Simulation summary

* SrCdAsI in No. 166, -2% (0001) biaxial strain: rVV10 volume 32.3 Å³ per atom
* LaPd2Al in No. 166: r²SCAN volume 20.9 Å³ per atom
* Rh2Co3Ni in No. 12: HSE volume 12.8 Å³ per atom
* L12 TiIr3 in Pm-3m, +2% biaxial strain in the (111) plane: MACE-MPA-0 (machine-learned potential) volume 15.0 Å³ per atom; vs experimental value: unstrained TiIr3 (Pm-3m): volume = 14.21 Å³/atom (diffraction)